First-principles data

[PBE+D3(BJ)] A-lanthanum sesquioxide, +3% biaxial strain in the (0001) plane: E(ε) − E(0) = 19.30 meV/atom, mean biaxial stress (tension positive) = 6.007 GPa
[DFT-PBEsol] HfPtS2Se2, sheet, +0.8% biaxial strain in its plane (remark: doubtful): IP = 5.75 eV
[DFT-PBEsol] rhombohedral ZnHgSSe (R3m, #160), -1% uniaxial strain along [0001]: E(ε) − E(0) = 0.681 meV/atom, σ_uniaxial (tensile > 0) = -0.802 GPa
[DFT-PBE] Fe2PtNi9 (P4/mmm), -2% uniaxial strain along [100]: net magnetization = 0.97 μB per atom
[DFT-PBE] tetragonal Nb2SrBaO6 (P4/mmm, #123): atomic volume = 13.7 Å³ per atom
[DFT-PBE] tetragonal Ga2AsBi (P-4m2, #115), -0.75% biaxial strain in the (110) plane (remark: without LO-TO splitting): highest phonon wavenumber at q = 0 (without LO–TO splitting) = 202 cm⁻¹
[DFT-PBEsol] low-temperature lithium orthoarsenate, +1.2% uniaxial strain along [001]: hole effective mass (harmonic mean over directions) = 2.865 m₀, E(ε) − E(0) = 0.456 meV/atom, σ_uniaxial (tensile > 0) = 1.236 GPa
[DFT-PBE] hexagonal RuPdSi (P-62m, #189): calculated band gap E_g = 0.00 eV
[SevenNet-0 (machine-learned potential)] 2H-carborundum, at 5 GPa: atomic volume = 10.3 Å³ per atom; vs experiment: SiC (P63mc) at ambient pressure: volume 10.34 Å³/atom (diffraction)
[PBE+U] orthorhombic zirconium orthogermanate (Cmmm, #65): atomic volume = 11.5 Å³ per atom; vs experiment: ZrGeO4 (I41/a): volume 10.41 Å³/atom (diffraction)
[DFT-PBE] rhombohedral Nb3TaN4 (R-3m, #166), at 4 GPa: near-Fermi-level density of states (DOS, window half-width ≈ 0.2 eV) = 0.450 states/eV per atom
[HSE06@PBE] tetragonal Al4P3As (P-4m2, #115), +0.75% biaxial strain in the (001) plane: calculated E_g^dir = 2.184 eV
[HSE06@PBE] bixbyite diindium trioxide: calculated E_g^dir = 2.518 eV; vs experiment: band gap 2.8 eV (cubic)
[DFT-PBEsol] orthorhombic SnHfO4 (Cmmm, #65), -1.2% uniaxial strain along [100]: d_max from O to its first coordination shell = 2.086 Å, mean transverse strain ε_trans = 0.198 %
[DFT-PBE] β′-ZnCu, at 5 GPa (remark: without LO-TO splitting): highest phonon wavenumber at q = 0 (without LO–TO splitting) = 213 cm⁻¹
[DFT-PBE] trigonal AlYP2 (P3m1, #156): bulk modulus = 60 GPa